Within DFT-HSE06, MgHgSiGeAs4 in I-4 is found to have a highest zone-centre vibration of the computed cell of 387.9 cm⁻¹ and an energy of mixing from MgHgSi2As4 and MgHgGe2As4 in the I-4 structure of -0.119 meV/atom. In the lab, Bi2O2Se (I4/mmm) shows a formation enthalpy of -438 kJ/mol (give or take 0.035, at 298 K, from decomposition pressures). Bi2O2Se in I4/mmm was studied in SCAN (remark: doubtful: it includes the strain energy of another functional's geometry), where its formation energy equals -0.93 eV/atom. Within DFT-r2SCAN, BaMgAg2Te2F2 in P4mm is found to have a density of 6.323 g/cm³, a mean distance to the nearest neighbour of 2.644 Å, a lattice constant a of 4.201 Å, a lattice constant c of 9.981 Å and a mean distance from the Mg site to its 4 nearest neighbours of 2.303 Å. Within DFT-HSE06, PbGe4 in R3m is found to have a density of states within about 0.2 eV of the Fermi level of 0.070 states/eV per atom. Within PET-MAD-S 1.6 (machine-learned potential), BaInGa3 in I-4m2 (+2% biaxial strain parallel to (001)) is found to have a lowest optical phonon at the zone centre (negative if imaginary) of 61.61 cm⁻¹. MoVTe4 in P-6m2 (-3% axial strain in the [1-100] direction) was studied in optB88-vdW, where its largest spin moment on one atom equals 0.935 μB. LiRh2Si in Immm was studied in r2SCAN+rVV10, where its density of states within about 0.4 eV of the Fermi level equals 0.230 states/eV per atom. Within DFT-PBEsol, K3Au3H4F2 in Cm (remark: doubtful) is found to have a mean electron effective mass of 0.60 m_e. Within HSEsol+SOC, Ir2Ag5 in C2/m is found to have a density of states within about 0.2 eV of the Fermi level of 0.434 states/eV per atom. Sc3C2 in R-3m was studied in SCAN (remark: doubtful: it includes the strain energy of another functional's geometry), where its formation energy equals -0.61 eV/atom. GeSi5 in I-4m2 was studied in v2-sregTM, where its calculated smallest direct gap equals 0.665 eV. Within DFT-PBEsol, Hf2SnTe3H6 in Cm is found to have a bulk modulus of 74 GPa. Within DFT-PBEsol, ordered Ba0.5Ca0.5AuAs0.75P0.25 in Cm is found to have a bulk modulus of 66 GPa. Within DFT-r2SCAN, ZrAuCuIn in F-43m (at the lattice parameters of ZrIrCuIn) is found to have a mean distance to the nearest neighbour of 2.802 Å and a mean distance from the Au site to its 8 nearest neighbours of 2.802 Å. Within DFT-HSE06, CdAlSbS in R3m is found to have a calculated band gap of 1.02 eV. Within DFT (LDA), MoAs2 in C2/m (relaxed from C2) (remark: doubtful: it includes the strain energy of another functional's geometry) is found to have an energy relative to the C2/m structure of 0.01 meV/atom. Within PBEsol+D3, MgBiAsO4 in Cm is found to have a mean electron effective mass of 0.55 m_e. Within DFT-r2SCAN, CrC in Fm-3m (remark: doubtful) is found to have a highest zone-centre vibration of the computed cell of 586.4 cm⁻¹. Within DFT-r2SCAN, Ta8Ag in I4/mmm (remark: without LO-TO splitting) is found to have a highest zone-center phonon frequency of 180 cm-1. Within PBEsol+SOC, AlB2-type NbB2 in P6/mmm (+1.6% biaxial strain in the (10-10) plane) (remark: without LO-TO splitting) is found to have a highest zone-center phonon frequency of 816 cm-1. HfAu2Ga in P4/mmm was studied in DFT-r2SCAN, where its resistivity times mean free path, ρλ (in the basal plane) equals 7.841 10⁻¹⁶ Ω m² and its resistivity times mean free path, ρλ (along c) equals 15.11 10⁻¹⁶ Ω m². Co2NiSn4 in R-3m was studied in BLYP, where its formation energy equals 0.17 eV/atom. Within DFT-r2SCAN, Nb5Ni in Cmmm (+1% biaxial strain parallel to (001)) is found to have a longest distance from Ni to its first shell of neighbours of 3.271 Å and a strain normal to the (001) plane of -0.985 %. Within WC, K2TlVSe4 in I-42m ([001] axis strained by +2%, remaining dimensions unchanged) is found to have a calculated smallest direct gap of 1.197 eV. Within DFT-HSE06, Hf3TiCN3 in I4mm is found to have a calculated band gap of 0.00 eV. Within DFT-PBEsol, Mo6IrPt in Pm-3 is found to have a density of states within about 0.4 eV of the Fermi level of 1.073 states/eV per atom, a shear modulus (Hill average) of 100.6 GPa, a Young's modulus (Hill average) of 271.3 GPa, a highest zone-centre vibration of the computed cell of 276.1 cm⁻¹, an energy of mixing from Mo3Ir and Mo3Pt in the Pm-3n structure of 8.249 meV/atom and a Poisson's ratio (Hill average) of 0.348. Within rigid-ion Morse (force field), BaSr2NiO4 in C2/c is found to have a volume of 17.0 Å³/atom. Measurements on BPS4 (I222) find a volume of 22.15 Å³/atom (diffraction). BPS4 in I222 was studied in vdW-DF-C09, where its volume equals 20.7 Å³/atom. Within BEEF-vdW, Nb3Pd in Pm-3n is found to have a lowest optical phonon at the zone centre (negative if imaginary) of 81.91 cm⁻¹. MgCdZnTeSe2 in Pm was studied in WC (remark: doubtful: it includes the strain energy of another functional's geometry), where its energy of mixing from MgCdZnTe3 and MgCdZnSe3 in the R3m structure equals 11.22 meV/atom. SrIrRhO6 in P312 was studied in DFT-r2SCAN, where its lowest optical phonon at the zone centre (negative if imaginary) equals 78.36 cm⁻¹. ordered Mg0.4Zn0.6S in R3m (+3.38% shear deformation between [1-100] and [11-20]) was studied in AM05, where its calculated band gap equals 2.24 eV.